Calculated properties

Within GGA-PBEsol, HfGeO4 (Cmmm) (-2.4% biaxial strain in the (010) plane, other dimensions held) is found to have a low-frequency dielectric constant of 20.2.
CoVSi (#216) was studied in r²SCAN, where its low-frequency dielectric constant equals 39.4.
Within GGA-PBEsol, SnHfZn₂O₆ (#146) (P = 4 GPa) is found to have a low-frequency dielectric constant of 20.4.
In the lab, AlP (F-43m) shows a static permittivity of 9.8 (compilation). Within GGA-PBEsol, wurtzite AlP is found to have a low-frequency dielectric constant of 10.7.
SnSi₄C₅ (#119) was studied in GGA-PBE (remark: doubtful), where its low-frequency dielectric constant equals 11.3.
Within GGA-PBEsol, Ge₃SiO₈ (#148) is found to have a low-frequency dielectric constant of 19.1.
elpasolite YLiCs₂Cl₆ (uniaxial strain ∥ [110]: +1%) was studied in GGA-PBEsol, where its low-frequency dielectric constant equals 10.4.
tetragonal LiH₂N (P = 4 GPa) was studied in GGA-PBEsol, where its low-frequency dielectric constant equals 6.2.
Within GGA-PBEsol, GaInCdS₄ (#16) is found to have a low-frequency dielectric constant of 9.8.
Measurements on NaBr (Fm-3m) at ambient pressure find a static permittivity of 6.4. rocksalt NaBr (#225) (P = 4 GPa) was studied in GGA-PBE, where its low-frequency dielectric constant equals 5.3.
Within GGA-PBEsol, Sc2GaN3 (P-3m1) (on the lattice of Sc2InN3) is found to have a low-frequency dielectric constant of 94.2.
antifluorite Rb₂S (P = 3 GPa) was studied in PBE+D3(BJ), where its low-frequency dielectric constant equals 5.3.